ilmenite-type MnGeO3 (R-3): theory against experiment

Lattice constant c
- lab: 14.324 Å (X-ray diffraction)
- lab: 14.331 Å (ilmenite)
- lab: 14.32 Å (ilmenite, high-pressure phase)
- calculated, PBE+U: 14.56 Å
- calculated, r²SCAN: 14.37 Å
- calculated, GGA-PBEsol: 14.31 Å
- calculated, GGA-PBE: 14.52 Å

Transverse speed of sound
- lab: 3.61 km/s (ilmenite structure, polycrystal)
- calculated, r2SCAN+U: 3.54 km/s

Lattice constant a
- lab: 5.015 Å (ilmenite)
- calculated, PBE+U: 5.094 Å
- calculated, r²SCAN: 5.017 Å
- calculated, GGA-PBEsol: 5.01 Å
- calculated, GGA-PBE: 5.07 Å

Longitudinal speed of sound
- lab: 6.96 km/s (ilmenite structure, polycrystal)
- calculated, r2SCAN+U: 7.05 km/s